DFT-LDA predicts that anticotunnite Mg2Ge (biaxial ε_∥ = +1.6%, (001) plane) has a mean atomic volume of 20.0 Å^3/atom. MACE-MPA-0+D3(BJ) (machine-learned potential) predicts that LiSbO2 in P2_1/m, no. 11 (remark: doubtful: it relaxed to a cell whose proportions differ from the given one's by over 8%) has a mean atomic volume of 14.0 Å^3/atom. r2SCAN meta-GGA gives Li2HfZr3N6 in Cm (at 6 GPa) a mean atomic volume of 11.3 Å^3/atom. PET-OMat-S (machine-learned potential) gives TaPd9Ga2 in P4/mmm, no. 123 a mean atomic volume of 15.3 Å^3/atom. GAM gives Pb2Hg3S2Te3 in Imm2, no. 44 (at 6 GPa) a mean atomic volume of 27.5 Å^3/atom. rVV10 gives NbZrSTe3 in P3m1, no. 156 a mean atomic volume of 27.3 Å^3/atom. PET-MAD-S 1.6+D3(BJ) (machine-learned potential) predicts that W2MoSe6 in P-6m2, no. 187 (biaxial ε_∥ = -0.75%, (0001) plane) has a mean atomic volume of 20.9 Å^3/atom. GGA-PBEsol predicts that Mg2Pt4B in Cmmm, no. 65 (at 3 GPa) has a mean atomic volume of 14.5 Å^3/atom. SevenNet-l3i5 (machine-learned potential) gives Co2Ni3Pd3 in P2/m (-1% uniaxial strain along [010]) a mean atomic volume of 12.7 Å^3/atom. PET-OMAD-S (machine-learned potential) gives Y6NiGe2 in P-62m, no. 189 (biaxial ε_∥ = -1%, (10-10) plane) a mean atomic volume of 23.8 Å^3/atom. MACE-MPA-0 (machine-learned potential) predicts that V3Se4 in P-1, no. 2 has a mean atomic volume of 18.4 Å^3/atom. In experiments on V3Se4 (C2/m), the volume is 18.24 Å³/atom (diffraction). sX-LDA predicts that AuSnSb in F-43m, no. 216 has a mean atomic volume of 25.4 Å^3/atom. revTPSS gives SnSb3 in Pmm2, no. 25 (remark: doubtful: it relaxed to a cell whose proportions differ from the given one's by over 8%) a mean atomic volume of 28.6 Å^3/atom. r2SCAN meta-GGA gives IrCo2PtAl4 in R-3m, no. 166 a mean atomic volume of 12.9 Å^3/atom. HSE06+D3(BJ) predicts that Se2I in C2/m, no. 12 has a mean atomic volume of 29.2 Å^3/atom. r²SCAN+rVV10 predicts that TaNb2WSe8 in P-6m2, no. 187 has a mean atomic volume of 22.0 Å^3/atom. EAM (force field) predicts that Ta5Pt in C2/m, no. 12 has a mean atomic volume of 17.8 Å^3/atom. GGA-PBEsol gives RhCo3P in Pm-3m, no. 221 a mean atomic volume of 13.2 Å^3/atom. DFT-LDA gives HfRuGe in P-6m2, no. 187 a mean atomic volume of 15.9 Å^3/atom. r²SCAN+rVV10 gives PtTaNbTe6 in Cm, no. 8 (biaxial ε_∥ = +3%, (001) plane) a mean atomic volume of 28.8 Å^3/atom. TM gives cubic LaCuO3 a mean atomic volume of 11.4 Å^3/atom. In experiments on LaCuO3 (P4/mmm), the volume is 11.59 Å³/atom (diffraction). DFT-LDA predicts that BaB2HfO6 in R-3 has a mean atomic volume of 12.5 Å^3/atom. In the lab, BaB2HfO6 (R3c) shows a volume of 13.00 Å³/atom (295 K, diffraction). GGA-PBEsol predicts that NaAlSi in P4/nmm, no. 129 has a mean atomic volume of 20.5 Å^3/atom. As measured, it has a volume of 21.03 Å³/atom (diffraction). HSEsol predicts that La3Mg4Lu in P4/mmm, no. 123 has a mean atomic volume of 29.3 Å^3/atom.